[optB86b-vdW] Ca1 Li1 N1 in Pnma: E_form = -0.80 eV per atom [experimental value: formation enthalpy -217 kJ/mol (powder, high-temperature oxide melt drop solution calorimetry)]